Simulation summary

formula & space group & case & method & remark & result & experiment \\
\hline
ordered GaTe0.5Se0.25S0.25 & P3m1, no. 156 & - & LDA & doubtful: it includes the strain energy of another functional's geometry & enthalpy of formation -0.4 eV atom⁻¹ & - \\
SnWO5 & Cc & at 6 GPa & HSE06@PBE & - & calculated lowest direct bandgap 3.446 eV & - \\
GaAl2PAs2 & I-4m2, no. 119 & - & LDA & - & enthalpy of formation -0.5 eV atom⁻¹ & - \\
Pb3S2Te & I4/mmm, no. 139 & - & HSE03 & - & calculated lowest direct bandgap 0.278 eV & - \\
cubic cesium lead tribromide & - & -2% biaxial strain in the (111) plane & GW (G0W0 from PBE) & - & calculated lowest direct bandgap 2.718 eV & - \\
AlNbC2 & P63mc & on the lattice of GaNbC2 & PET-OMAD-S (machine-learned potential) & - & frequency of the lowest Γ-point optical mode (negative values denote imaginary frequencies) 91.33 cm-1 & - \\
NaS (sodium disulfide) & F-43m, no. 216 & - & SevenNet-l3i5 (machine-learned potential) & - & enthalpy of formation -0.2 eV atom⁻¹ & Na2S2 (P-62m): formation enthalpy = -94.9 kcal/mol, or -1.03 eV/atom (298 K) \\
MAX-phase niobium gallium carbide & - & - & GGA-PBEsol & - & electronic DOS in a window of about ±0.2 eV centered on the Fermi energy 0.424 states/eV per atom & - \\
TiCu & Pmma, no. 51 & - & GGA-PBE & - & frequency of the lowest Γ-point optical mode (negative values denote imaginary frequencies) 99.53 cm-1 & - \\
KNaWCl6 & F-43m & - & GGA-PBEsol & - & volume 24 Å³/atom & - \\
cesium silver antimony bromide double perovskite & - & - & GGA-PBE & - & reciprocal of the direction-averaged inverse hole effective mass 0.382 m₀ & - \\
Bi2Te3 (bismuth(III) telluride) & R-3m, no. 166 & +1.5% biaxial strain in the (0001) plane, other dimensions held & WC & - & calculated bandgap energy 0.2 eV & unstrained Bi2Te3 (tetradymite-type, R-3m): band gap = 0.13 eV (300 K) \\
WSeTe & - & freestanding sheet, +2% uniaxial strain in its plane, at right angles to a shortest lattice vector & HSE & - & E_vac − E_CBM 3.3 eV & - \\
cuprostibite (dicopper antimonide) & - & -0.75% biaxial strain in the (001) plane & GGA-PBE & - & lattice constant a 4.002 angstrom; unit-cell edge length c 6.184 angstrom; density 8.344 g/cm3; mean distance to the closest neighbouring atom 2.616 angstrom; distance from antimony to the closest atom in its first coordination shell 2.674 angstrom; maximum first-shell bond length around antimony 2.839 angstrom & unstrained Cu2Sb (C38 type, tetragonal, P4/nmm): a = 4, c = 6.103 Å (X-ray diffraction); unstrained Cu2Sb (P4/nmm): density = 8.339 g/cm³ \\
LaB6 & Pm-3m & - & optB88-vdW & - & volume 10 Å³/atom & volume = 10.26 Å³/atom (diffraction) \\
MgSnO3 (magnesium metastannate) & C2/m, no. 12 & on the lattice of CdSnO3 & HSE06@PBE & - & calculated lowest direct bandgap 2.604 eV & - \\